First-principles data

K₃PuO₄(OH)₂·2H₂O [P2₁/c, #14] was studied in r2SCAN+U, where its magnetic polarization J equals 0.054 T. the Ca-Mg-Ag-Zn compound CaMgAg₄Zn₂ [R3̄m, #166] was studied in DFT (r2SCAN), where its spectral width of the hyperbolic regime equals 0.00 eV and its average interband contribution to Im(ε) in the 800–2500 nm range equals 31. C9H10Br2O [P-1] was studied in r2SCAN+rVV10, where its nearest-neighbour C–H distance equals 1.08 Å, its nearest-neighbour C–O distance equals 1.35 Å, its C–C nearest-neighbor distance equals 1.39 Å and its nearest-neighbour C–Br distance equals 1.95 Å. As measured, Cu2O(SeO3) (P213) has a bulk modulus of 74.8 GPa (cubic, quoted from earlier high-pressure experiment). cubic copper oxyselenite was studied in DFT (r2SCAN), where its K_0 equals 67 GPa.